Simulation summary

## sodium bismuth disulfide (NaBiS₂) in I4₁/amd, +1% strain applied along the [110] axis
PBEsol results
calculated E_gap: 0.7 eV
observed: NaBiS2 (alloy, Fm-3m): band gap = 1.4 eV (nanostructure, optical absorption)

## BaTa₂Sb₂O₁₁ in Cm, in the unit cell of SrTa₂Sb₂O₁₁
PBEsol results
calculated E_gap: 2.0 eV

## BeZnGe₂N₄ in Ama2
DD-r²SCANH results
calculated E_gap: 3.5 eV

## InGaAs₂ (indium gallium arsenide) in P3m1, in the unit cell of InGaSb₂
HSE06 results
calculated E_gap: 0.0 eV
observed: Ga0.5In0.5As (alloy): band gap = 0.8 eV (polycrystal, 100 K, direct, n = 5e16 to 2.5e18 cm-3, photoconductivity)

## In₃Te₂S₂ in C2/m, in the unit cell of Sc₃Te₂S₂
r²SCAN results
calculated E_gap: 0.0 eV

## Cu₂Co₂In₃Sn intermetallic in Pmm2
r²SCAN results
calculated E_gap: 0.0 eV

## CdHg3Te4 in R3m
PBE0 results
calculated E_gap: 0.6 eV

## Ta6FeP2 in P-62m
r²SCAN results
calculated E_gap: 0.0 eV

## Al2Ga2N2PAs in Amm2, Amm2 order with 50% unlike pairs
HSE06 results
calculated E_gap: 0.0 eV

## W₃MoO₁₂ (tungsten molybdenum oxide) in I4mm, uniaxial strain ∥ [100]: +2.4%, transverse dimensions constant
evGW0@r²SCAN results
calculated E_gap: 1.1 eV

## zirconium monosulfide (ZrS) in P6₃mc
MS0 results
calculated E_gap: 0.0 eV
observed: ZrS (NaCl type, Fm-3m): band gap = 0 eV (a metal, no gap)

## Ag₂AuAl intermetallic in P4/mmm
HSE12s results
calculated E_gap: 0.0 eV